Computed values

Formula & Space group & Case & Functional & Remark & Result & expt. \\
\hline
Br6 K2 Se1 & Fm-3m, cubic & [111] axis strained by +2%, remaining dimensions unchanged & r²SCAN & doubtful & CBM effective mass 0.38 m₀ & - \\
wurtzite HgTe & P63mc & - & LDA & doubtful & Hill shear modulus 13.64 GPa; modulus of elasticity (Hill average) 37.29 GPa; elastic constant C11 65.38 GPa; elastic constant C12 41.87 GPa; elastic constant C13 31.14 GPa; elastic constant C33 80.20 GPa & HgTe (F-43m): shear modulus = 14.6 GPa (290 K, Hill average from single-crystal stiffnesses), Young's modulus = 39.4 GPa (290 K, Hill average from single-crystal stiffnesses) \\
L12 Au3Cu & - & -1% uniaxial strain parallel to [001] & GGA-PBEsol & - & volume 15.7 A^3/atom & unstrained Au3Cu (Pm-3m): volume = 17.07 Å³/atom (diffraction) \\
ordered Si2.75Ge0.25N4 & P1, triclinic & +2% uniaxial strain parallel to [001] & r²SCAN & - & volume 10.7 A^3/atom & - \\
InBNAs & P3m1 & - & r2SCAN+rVV10 & - & formation enthalpy -0.10 eV atom⁻¹ & - \\
Al5 C3 N1 & P63/mmc, hexagonal & -1% uniaxial strain parallel to [0001] & PBE0@PBE & - & calculated minimum direct energy gap 3.799 eV & - \\
SnWO5 & I4mm & at 3 GPa & GGA-PBE & - & lattice parameter a 5.309 Å; c-axis lattice parameter 9.151 Å; theoretical density 4.925 g cm⁻³; average nearest-neighbor distance 1.855 Å; shortest center-to-vertex distance in the O coordination polyhedron 1.782 Å; maximum first-shell O–neighbour separation r_max 1.998 Å & - \\
Fe3Ir4Ni2Si3 & P-3m1 & - & WC & - & spin polarization P close to the Fermi level -42.61 %; largest atomic spin magnetic moment 2.771 Bohr magnetons & - \\
Sb2S3 & C2/m & +3% biaxial strain in the (001) plane & PBE+rVV10L & - & calculated band gap 0.51 eV & unstrained Sb2S3 (Pnma): band gap = 1.7 eV (0 K) \\
W4S7Te & P3m1 & -1.5% uniaxial strain along [11-20] & PBE+D3(BJ) & - & volume 18.0 A^3/atom & - \\
Al2 Ni1 Pt1 & P21, monoclinic & +1.6% biaxial (010) strain at constant perpendicular cell length & GGA-PBEsol & - & ΔE vs. the undeformed cell 8.371 meV/atom; mean in-plane normal stress in the tension-positive convention 6.135 GPa & - \\
Ge1 H2 O4 Pb1 & I-42d, tetragonal & at p = 6 GPa & GGA-PBEsol & - & CBM effective mass 2.01 m₀ & - \\
Co1 Ge1 Pt3 Si3 & Pm, monoclinic & - & LDA & - & mean density of states in a window of roughly ±0.2 eV centred on EF 0.280 states/eV per atom & - \\
Au1 Cl6 Cs2 Na1 & I4/mmm, tetragonal & at p = 1.5 GPa & PBE+D3 & doubtful & direction-averaged hole mass mh (harmonic mean) 3.879 m₀ & - \\
zinc-blende GaP & F-43m & - & HSE & - & calculated band gap 2.28 eV & band gap = 2.24 eV (300 K) \\
Al1 O3 Y1 & R32, rhombohedral & +2.4% uniaxial strain parallel to [1-100] & MACE-MPA-0 (machine-learned potential) & - & volume 11.8 A^3/atom & unstrained Al1 O3 Y1 (P63/mmc): volume = 12.34 Å³/atom (diffraction) \\
Al1 N1 & Fm-3m, cubic & -1% biaxial strain parallel to (111) & GGA-PBE & - & calculated band gap 4.75 eV & unstrained Al1 N1 (wurtzite, P63mc): band gap = 6.2 eV (298 K) \\
Bi1 Sb1 Sc2 Se4 Te2 & - & two-dimensional (2D) nanosheet, in-plane εxx = εyy = -2% & WC & doubtful & ionisation energy 4.23 eV & - \\
Ca2 O6 Re1 W1 & Fm-3m, cubic & - & CHGNet 0.3.0 (machine-learned potential) & without LO-TO splitting & highest optical phonon frequency at Γ 664 cm^-1 & - \\
Ho2Fe4Si5 & Ibam & - & GGA-PBE & - & lattice parameter a 7.609 Å; lattice parameter b 16.25 Å; c-axis lattice parameter 5.093 Å & - \\
Ga3 Zr1 & I4/mmm, tetragonal & - & GGA-PBEsol & - & resistivity–mean free path product in the basal plane 14.82 10⁻¹⁶ Ω m²; c-axis resistivity–mean free path product 16.45 10⁻¹⁶ Ω m² & - \\
C5 Nb2 Ta1 W3 & Cm, monoclinic & -1% biaxial strain parallel to (010) & GGA-PBE & - & mean density of states in a window of roughly ±0.4 eV centred on EF 0.388 states/eV per atom & - \\
O4 Ti1 W1 & Cmmm, orthorhombic & +1% uniaxial strain parallel to [010] & r²SCAN & - & calculated band gap 0.00 eV & - \\
ordered HgS0.6Se0.4 & R3m, rhombohedral & - & GGA-PBE & - & formation enthalpy -0.15 eV atom⁻¹ & - \\